ordered GaP$_{0.625}$As$_{0.375}$ (#6); HSE06@PBE; theoretical smallest valence-to-conduction band gap at the same k-point 1.645 eV
AlN, [0001], [1$\bar{1}$00] shear strain component = +3.6%; GGA-PBE; theoretical smallest valence-to-conduction band gap at the same k-point 3.992 eV [observed: unstrained AlN (P63mc): band gap 6.02 eV (298 K, direct)]
ordered Ge$_{0.5}$Si$_{0.5}$O$_{2}$ (#65), under 2 GPa; HSE06@PBE; theoretical smallest valence-to-conduction band gap at the same k-point 4.745 eV
Pb$_{2}$Sn$_{4}$SSe$_{5}$ (#8), -1% [001] uniaxial strain; PW91; theoretical smallest valence-to-conduction band gap at the same k-point 0.221 eV
paraelectric SbSI (#62); r²SCAN+rVV10; theoretical smallest valence-to-conduction band gap at the same k-point 1.981 eV [observed: smallest direct gap 1.88 eV (paraelectric, along c, 298 K, E parallel to c, absorption edge)]
Sb$_{2}$Ge$_{3}$O$_{9}$, 2D sheet, uniaxial strain ε$_{yy}$ = +1%, y in-plane and ⊥ shortest lattice vector; GGA-PBEsol; theoretical smallest valence-to-conduction band gap at the same k-point 4.064 eV
ZrTi$_{2}$GeO$_{8}$ (#3), +1.5% [010] uniaxial strain; HSE06 hybrid DFT; theoretical smallest valence-to-conduction band gap at the same k-point 4.222 eV
InGa3O6 (Cm), -3% biaxial strain in the (010) plane, other dimensions held; B3LYP; theoretical smallest valence-to-conduction band gap at the same k-point 4.085 eV [observed: In0.5Ga1.5O3 (alloy, monoclinic beta-Ga2O3 type (dominant), C2/m): band gap 4.55 eV (film)]
ordered Na$_{0.5}$K$_{0.5}$Cl (#166); HSE06@PBE; theoretical smallest valence-to-conduction band gap at the same k-point 6.224 eV
Ge3SiO8 (R-3); GW (G0W0@PBEsol); theoretical smallest valence-to-conduction band gap at the same k-point 3.383 eV
Si$_{2}$CN$_{4}$ (#41), (001) in-plane biaxial strain of +2.4%, no out-of-plane cell relaxation; HSE06@PBE; theoretical smallest valence-to-conduction band gap at the same k-point 5.793 eV
GeBiSbTe4 (P2); r2SCAN meta-GGA (remark: doubtful: the gap is so narrow that the bands may be crossed or inverted); theoretical smallest valence-to-conduction band gap at the same k-point 0.241 eV [observed: GeBiSbTe4 (trigonal, R-3m): band gap 0.2 eV]
Al$_{5}$Sb$_{4}$Bi (#160); GGA-PBEsol; theoretical smallest valence-to-conduction band gap at the same k-point 0.874 eV
ordered Cd$_{0.25}$Zn$_{0.75}$O (#38), (001)-plane biaxial strain: +1%; HSE06@PBE; theoretical smallest valence-to-conduction band gap at the same k-point 1.752 eV [observed: Cd0.25Zn0.75O (alloy, P63mc): band gap 2.46 eV (film, near-band-edge luminescence)]
2H-MoTe2 (P63/mmc); rev-vdW-DF2; theoretical smallest valence-to-conduction band gap at the same k-point 1.024 eV [observed: smallest direct gap 1.06 eV (roughly, as the A exciton's energy, at an unstated temperature, by spectroscopic ellipsometry, on exfoliated multilayer flakes)]
Al$_{7}$P$_{3}$As$_{4}$ (#5); GGA-PBE; theoretical smallest valence-to-conduction band gap at the same k-point 1.705 eV